DFT results

At the PBE0@PBE level, LaTaO4 in Cmc21 (-3.6% biaxial strain in the (001) plane, other dimensions held) shows a calculated band gap of 6.09 eV.
At the optB88-vdW level, SnTe in Cmcm, #63 shows a calculated band gap of 0.43 eV. Measurements on SnTe (Fm-3m) find a band gap of 0.2 eV.
According to r2SCAN meta-GGA, KCuVN2 in P-4m2 has a calculated band gap of 0.00 eV.
According to GW (G₀W₀@PBE), ZnSe (+1% uniaxial strain along [111]) has a calculated band gap of 2.31 eV. Experiment gives unstrained ZnSe (zincblende, F-43m) a band gap of 2.7 eV (298 K).